Ru3Ta2Ge2 [R3m] by r2SCAN -> density of states effective mass for electrons 0.73 m₀, N_c at room temperature 1.6e+19 per cm³, energy offset of the second conduction band from the first 0.70 eV, m_h* 0.53 m₀, hole DOS effective mass 1.3 m₀, VB effective density of states at room temperature 3.7e+19 per cm³
PdSiTe4 [C2/m] by r²SCAN+rVV10 -> shear modulus of elasticity 23.4 GPa, E 59.8 GPa, Poisson's coefficient ν 0.28, mass density 6.82 g/cc, bulk modulus 40.1 GPa, universal anisotropic index 1.7
C24H30S2Se4 [P-1] by r²SCAN+rVV10 -> volume 9.8 Å^3/atom [experiment: volume = 10.24 Å³/atom (100 K, diffraction)]
Tl6I5F [C2/m] by r²SCAN+rVV10 -> ΔH_f -0.87 eV atom⁻¹